GeC2O6 (No. 21); DFT (PBE); energy of formation -0.87 eV per atom
Hg3Zn5Se8 (No. 6), (001)-plane biaxial strain: +1%; Stillinger-Weber (force field); energy relative to the unstrained cell 1.748 meV/atom; mean in-plane stress, positive in tension 1.133 GPa
NbTiS4 (No. 31); PW91; theoretical band gap 0.00 eV
NaY2FeO6 (No. 148), +1.5% axial strain in the [0001] direction; mBJ; mean electron mass 2.84 electron masses
Ge3SiC2 (No. 156), at 3 GPa; DFT-LDA; theoretical band gap 0.00 eV
AlB3N4 (No. 44), at 3 GPa; PBE+D3(BJ) (remark: doubtful); hole mass (harmonic mean over directions) 1.111 m_e
Cs2RbBiF6 (No. 225), at the lattice parameters of Cs2RbYF6; PET-MAD-S 1.6 (machine-learned potential); lowest optical phonon at the zone centre (negative if imaginary) -88.37 cm⁻¹
fcc cobalt metal; DFT (PBE); volume 11.0 Å³ per atom [measured: volume 11.13 Å³/atom (291 K, diffraction)]
body-centered cubic vanadium metal, at 6 GPa; DFT (PBEsol); volume 12.6 Å³ per atom [measured: V (Im-3m) at ambient pressure: volume 13.78 Å³/atom (diffraction)]
TaMoS4 (P-6m2); PBE+D3(BJ); density of states within about 0.2 eV of the Fermi level 0.389 states/eV per atom
hcp metallic silver, (10-10)-plane biaxial strain: +2.4%; SCC-DFTB (tight binding) (remark: without LO-TO splitting); top optical phonon 107 cm⁻¹
Cu2InAl3 (No. 42), under +1.5% shear between [001] and [010]; DFT (PBEsol); density of states within about 0.2 eV of the Fermi level 0.348 states/eV per atom; energy relative to the unstrained cell 0.598 meV/atom; shear stress 0.769 GPa
W4Pt3 (No. 107); PET-OMat-S (machine-learned potential); energy of formation -0.09 eV per atom
AlSc2InN4 (No. 139); DFT (PBEsol); shear modulus (Hill average) 143.4 GPa; Young's modulus (Hill average) 350.3 GPa; elastic constant C11 364.9 GPa; elastic constant C12 125.8 GPa; elastic constant C13 133.6 GPa
LiNi2Sn (No. 225), (110)-plane biaxial strain: -1%; DFT (PBE); density 7.526 g/cm³; mean distance to the nearest neighbour 2.572 Å; shortest distance from Ni to its first shell of neighbours 2.568 Å; longest distance from Ni to its first shell of neighbours 2.617 Å; strain normal to the (110) plane 0.841 %
TaNbRu5Co (Immm), +3% uniaxial strain along [100]; r2SCAN meta-GGA; density of states within about 0.2 eV of the Fermi level 1.105 states/eV per atom; energy relative to the unstrained cell 12.69 meV/atom; uniaxial stress, positive in tension 9.167 GPa